First-principles data

At the PBEsol+D3(BJ) level, KNaZnO₂ (#15) shows an atomic volume of 14.5 Å³/atom. In the lab, KNaZnO2 (P21/c) shows a volume of 15.13 Å³/atom (diffraction).

According to SevenNet-0 (machine-learned potential), Ba₃NbSn₂O₉ (#164) has an atomic volume of 15.0 Å³/atom.